DFT results

ordered Cd0.5Zn0.5Te in #156 was studied in LDA, where its average volume per atom equals 30.4 A^3/atom.
Within r2SCAN+rVV10, HfPI in #156 is found to have an electron effective mass of 0.74 m_e.
Within PET-OMat-S (machine-learned potential), Li2GaInO4 in #12 is found to have a G_Hill of 44.88 GPa, an E_VRH of 117.3 GPa, a Hill-averaged Poisson ratio of 0.307, an isotropic aggregate V_P of 5.532 km s⁻¹, a speed of sound (shear waves, polycrystal) of 2.920 km s⁻¹ and a Debye temperature (elastic) of 446.0 K.
Within LAK, ZrTi2VSi4 in Pmm2 (remark: doubtful: it includes the strain energy of another functional's geometry) is found to have an E_f of -0.36 eV/atom.
Within PBEsol, BaAgTeF in #129 is found to have an average volume per atom of 23.8 A^3/atom.
In2AlN2Sb in P3m1 was studied in r2SCAN, where its E_f equals -0.26 eV/atom.
Within PET-OMat-S (machine-learned potential), Y2Re4SnGeC2 in #38 is found to have a minimum optical phonon frequency ω_min at the Γ point (imaginary modes negative) of 66.01 cm-1.
magnesium chromate(VI) (MgCrO4) in #63 ([001] axis strained uniaxially by +2%) was studied in PBEsol, where its distance from magnesium to the furthest atom in its first coordination sphere equals 2.116 Å and its ⟨ε_⊥⟩ equals -0.342 %.
Within r2SCAN+rVV10, InBN2 in #146 (remark: doubtful: the gap is so narrow that the bands may be crossed or inverted) is found to have a computed band gap of 0.11 eV.
Within PBE+SOC, HgCuAs in #129 (external pressure of 1.5 GPa) is found to have an average volume per atom of 18.5 A^3/atom.
Within HSE06, FeBi2SnO6 in #8 (remark: not the ground state) is found to have a magnetization M of 0.40 μB per atom.
Ge3C in #115 was studied in PBEsol, where its E_f equals 0.49 eV/atom.
Within GW (G0W0 from PBEsol), Ag2InGaO4 in #10 is found to have a computed lowest direct bandgap of 1.580 eV.
Sc2InN3 in P-3m1 (at 4.5 GPa) was studied in r2SCANh, where its computed lowest direct bandgap equals 3.262 eV.
Within PBE, BaSnNb2O6 in #123 is found to have a D(E) averaged from about 0.2 eV below to about 0.2 eV above E_F of 0.306 states/eV per atom.
Within PBEsol, TiSi2NbC4 in #156 is found to have a D(E) averaged from about 0.2 eV below to about 0.2 eV above E_F of 0.314 states/eV per atom.
Within PBE+U, Mg2VP2O9 in #108 is found to have an E_f of -2.89 eV/atom.
InAlO3 in #155 was studied in PBEsol, where its average volume per atom equals 10.5 A^3/atom.
Within PBEsol, PbSi4C5 in R3m (remark: doubtful: it includes the strain energy of another functional's geometry) is found to have an E_f of 0.26 eV/atom.
ordered Hf0.125Ti0.875N in #10 (ε_biax = -1% in the (100) plane) was studied in GFN1-xTB (tight binding), where its average volume per atom equals 9.1 A^3/atom.
Within vdW-DF, ordered Ga0.5Al0.5Sb in #156 is found to have a computed band gap of 0.00 eV.
An atomically thin sheet of ordered MoS1.5Se0.5 was studied in r2SCAN, where its hole eff. mass (directional harmonic avg.) equals 2.820 m_e.
La2MnSbO7 in #74 was studied in PBE+U, where its magnetization M equals 0.36 μB per atom.
double perovskite La2CrFeO6 in #148 ([0001] axis strained uniaxially by -3%) was studied in PBE (remark: not the ground state), where its ⟨ε_⊥⟩ equals 0.805 %.
Zn3InAlO6 in #160 (ε_biax = +1% in the (0001) plane) was studied in HSEsol, where its computed band gap equals 2.98 eV.
Within PBEsol, MnBiS2Cl in #12 is found to have a magnetization M of 1.00 μB per atom.
As measured, unstrained TiZn2 (P63/mmc) has a volume of 15.19 Å³/atom (diffraction). C14 TiZn2 in P63/mmc (-3% biaxial strain in the (0001) plane) was studied in PET-OMat-S (machine-learned potential), where its average volume per atom equals 14.6 A^3/atom.
sodium lanthanum titanate (NaLaTi2O6) in #121 was studied in r2SCAN (remark: doubtful), where its electron effective mass equals 0.83 m_e.
anti-CdCl2-type Cs2O in R-3m (-2.25% biaxial strain in the (0001) plane, other dimensions held) was studied in PBEsol, where its hole eff. mass (directional harmonic avg.) equals 2.027 m_e, its strain energy E_s equals 3.946 meV per atom and its mean in-plane stress σ_∥ (positive = tensile) equals -0.775 GPa.
HfTiNb2N4 in #10 (ε_biax = +1.5% in the (001) plane) was studied in LAK, where its computed band gap equals 0.00 eV.
As measured, unstrained LiH (Fm-3m) has a highest zone-centre phonon of 592.4 cm⁻¹. LiH in Fm-3m (+2% uniaxial strain along [111]) was studied in LDA (remark: without LO-TO splitting), where its ω_max(Γ) equals 637 cm-1.
BaK2S2 in #164 (+1% [11-20] uniaxial strain, lateral dimensions fixed) was studied in PBEsol, where its electron effective mass equals 0.32 m_e.